Computed values

crystal; space group; case; functional; remark; result; measured
BaCu3As2; #12; -; r²SCAN; -; net spin moment 0.0 Bohr magnetons per atom; -
Mg14HgCdO16; P4/mmm; -; HSE; -; net spin moment 0.0 Bohr magnetons per atom; -
CrSb3(PO4)6; #146; -; r2SCAN+U; -; theoretical min. direct gap 2.83 eV; -
SrLu2S4; #62; -; r2SCAN+rVV10; -; "electron DOS mass 0.54 mₑ; hole DOS mass 1.30 mₑ; minimum energy separation to the next conduction band for states near the CBM 0.35 eV; minimum directional electron effective mass 0.27 mₑ; effective electron mass mn* in the direction of largest mass 0.99 mₑ; energy separation between the CBM and the opposite-spin conduction band edge 0.00 eV"; -
CdIn3AsTe4; #1; -; HSE; -; minimum direct CB1–CB2 splitting near the CBM (HSE06, up to 5 eV) 2.02 eV; -
MnSnF6; R-3; (01-12) surface; r²SCAN; -; surface formation energy 0.4 J m⁻²; -
Lu3Fe7Co2; #166; (01-12) surface; r²SCAN; -; surface formation energy 2.0 J m⁻²; -
TbCo4B; P6/mmm; -; r²SCAN; "4f moments left out; the magnetic order is undecided"; "maximum local magnetic moment 1.91 Bohr magnetons; μ_0M_s 0.70 T; abs((N_↑ − N_↓)/(N_↑ + N_↓)) at EF 28 %"; ordered moment = 7.3 μB (for Tb, neutron scattering), saturation moment per atom = 0.862 μB
ReGe2; #12; (10-1) surface; r²SCAN; -; work function φ 4.8 eV; -
CsCl-type AgCd; -; (110) surface; r²SCAN; -; work function φ 4.4 eV; -
MgAl2S4; Fd-3m; -; r²SCAN; -; atomic volume 19 Å³/atom; MgAl2S4 (Pnma): volume = 19.10 Å³/atom (diffraction)
GdTaB4; P6/mmm; (10-12) surface; r²SCAN; -; surface formation energy 2.5 J m⁻²; -
Ta2MnB2; #127; -; r²SCAN; -; "ρ_calc 13.01 g cm⁻³; E_hull (compound itself excluded from the hull) 10 meV/atom; cohesive energy per atom 7.00 eV atom⁻¹; D(EF) 0.41 per eV per atom"; -
Bi3NbO8; Pc; -; r2SCAN+rVV10; -; atomic volume 14 Å³/atom; -
Ni3O4; #65; -; r2SCAN+U; -; bulk modulus K 165 GPa; -
SrCu2O2; #141; -; HSE; -; "highest Γ-point phonon frequency without LO–TO splitting (HSE06) 604 cm^-1; HSE06-calculated scattering efficiency S of the strongest Raman band above 50 cm⁻¹ 40.8 10⁻⁹ per cm and steradian; HSE06 Raman efficiency summed over all non-longitudinal modes above 50 cm⁻¹ 62.0 10⁻⁹ per cm and steradian; fraction of the total integrated Raman intensity in the strongest peak (HSE06) 66 %; wavenumber of the most intense Raman band calculated with HSE06 524 cm^-1"; -
ZnAlON; #26; -; Boltzmann equation in r2SCAN; -; "relative coherence contribution to the lattice thermal conductivity at room temperature (BTE, r2SCAN) 0.65 %; κL,max/κL,min at room temperature (r2SCAN, BTE) 1.30; lattice thermal conductivity along the least conductive direction at room temperature (BTE, r2SCAN) 22.30 W m-1 K-1; mean fractional phonon linewidth at room temperature from r²SCAN Boltzmann transport calculations 1.04 %; isotropic average of the lattice thermal conductivity at room temperature at the r2SCAN level 25.8 W m-1 K-1"; -
CaNb3O6; Immm; -; HSE; -; formation enthalpy -2.7 eV atom⁻¹; -
CsZnScS3; Cmcm; -; r2SCAN+rVV10; -; bulk modulus K 38 GPa; -
Ca5Ni2Sb; #140; -; r²SCAN; -; bulk modulus K 38 GPa; -
ZnSc6S4; #63; -; r²SCAN; -; "shear modulus G 53 GPa; E-modulus 134 GPa"; -
La3BiO; Pm-3m; (111) surface; r2SCAN+rVV10; -; work function φ 3.2 eV; -
TiSi2O6; #15; -; Boltzmann equation in r2SCAN; -; "relative coherence contribution to the lattice thermal conductivity at room temperature (BTE, r2SCAN) 4.26 %; lattice thermal conductivity along the least conductive direction at room temperature (BTE, r2SCAN) 8.86 W m-1 K-1; mean fractional phonon linewidth at room temperature from r²SCAN Boltzmann transport calculations 1.21 %; isotropic average of the lattice thermal conductivity at room temperature at the r2SCAN level 10.7 W m-1 K-1"; -
LaNiGe2; #63; -; r²SCAN; -; "r2SCAN superconducting coherence length in the clean limit 1784 nm; clean-limit London penetration depth (r2SCAN) 55 nm; λ⟨ω²⟩ (r2SCAN) 115 meV²; logarithmic moment ω_log of the Eliashberg spectral function at the r2SCAN level 14.8 meV"; -